First-principles data

Crystal	Symmetry	Case	Functional	Remark	Result	observed
Rh2CuAl5	Pm	-	PBEsol	-	heat of formation -0.55 eV/atom	-
RhCo4	I4/m	-	PBEsol	-	cell volume per atom 11.2 A^3/atom	-
FRbS2Sn	P21/m, No. 11	-	evGW0@r²SCAN	-	computed smallest valence-to-conduction band gap at the same k-point 3.904 eV	-
MgCd3S2Te2	Pm	-	PET-OMAD-S (machine-learned potential)	-	bulk modulus 47 GPa	-
H2HfSe	R3m, No. 160	cell parameters taken from HfSH2	HSE06	-	computed E_gap 1.02 eV	-
Mo4TaTi	P-3m1, No. 164	-	PET-OMat-S (machine-learned potential)	without LO-TO splitting	highest optical phonon frequency at Γ 284 cm^-1	-
GaS	R-3m, No. 166	-0.5% [0001] uniaxial strain	r²SCAN+rVV10	-	computed E_gap 1.96 eV	GaS (3-layer polytype, R-3m): band gap = 2.55 eV (film, room-temperature photoluminescence)
orthorhombic tridymite (O2Si)	C2221, No. 20	-2% [001] uniaxial strain	non-SCC DFTB (tight binding)	-	cell volume per atom 13.6 A^3/atom	unstrained O2Si (C2221): volume = 15.08 Å³/atom (diffraction)